Simulation summary

[r²SCAN] Mn2NNi2 (Cmmm, #65): magnetic moment = 1.61 μB/atom
[r²SCAN] BiNi2O6V (Cmcm, #63): magnetic moment = 0.00 μB/atom
[LDA] Heusler Co2GaMn: magnetic moment = 1.04 μB/atom; vs observed: saturation moment per atom = 1.012 μB (L21 full Heusler (Cu2MnAl type), magnetometry)
[GGA-PBEsol] CoCuNiPt (Pmmm, #47), -1.5% (100) biaxial strain: magnetic moment = 0.64 μB/atom
[LAK] FeMnNiPt (Pmmm, #47): magnetic moment = 2.03 μB/atom
[r²SCAN] Fe2Ni5 (R-3m, #166): magnetic moment = 1.29 μB/atom
[PBE+U] CEu6Mg23 (Fm-3m, #225): magnetic moment = 1.46 μB/atom
[GGA-PBE] sodium ferrite (NaFeO2) (C2/m, #12): magnetic moment = 0.00 μB/atom; vs observed: NaFeO2 (R-3m): saturation moment per atom = 1.25 μB (in a saturating field, pulsed-field magnetization to 25 T)